r2SCAN gives SrTa3O8 [Amm2] an incompressibility of 207 GPa.
r2SCAN gives Cs2Rb2Se [R-3m] an incompressibility of 5 GPa.
r2SCAN gives WOsB4 [P-6m2] an incompressibility of 335 GPa.
r2SCAN predicts that magnesium dioxide [P-6m2] has an incompressibility of 134 GPa.
r2SCAN gives CuBe4 [P2_1/m] an incompressibility of 137 GPa.
r2SCAN gives Zn4TeO7 [F-43m] an incompressibility of 145 GPa.
r2SCAN+rVV10 gives defect chalcopyrite ZnGa2Se4 [I-4] an incompressibility of 47 GPa. Experimentally, ZnGa2Se4 (defect stannite, I-42m) has a bulk modulus of 47 GPa (powder, 300 K, high-pressure X-ray diffraction).
r2SCAN+rVV10 gives Mg5Te4S [I-4m2] an incompressibility of 42 GPa.
r2SCAN+rVV10 predicts that Y3Au3Sb4 [I-43d] has an incompressibility of 90 GPa.
PBEsol gives magnesium thioaluminate [Imma] an incompressibility of 88 GPa.
r2SCAN+U predicts that Ni7O10 [P2/m] has an incompressibility of 121 GPa.
r2SCAN predicts that HfZrRu2 [Fm-3m] has an incompressibility of 202 GPa.
r2SCAN+rVV10 gives Rb2TeS2 [Cmc2_1] an incompressibility of 20 GPa.
r2SCAN+U predicts that Nb11VO12 [I4/mmm] has an incompressibility of 251 GPa.
r2SCAN predicts that Mg3InB2 [P3m1] has an incompressibility of 75 GPa.
r2SCAN gives AgAlSi2As4 [I-4] an incompressibility of 76 GPa.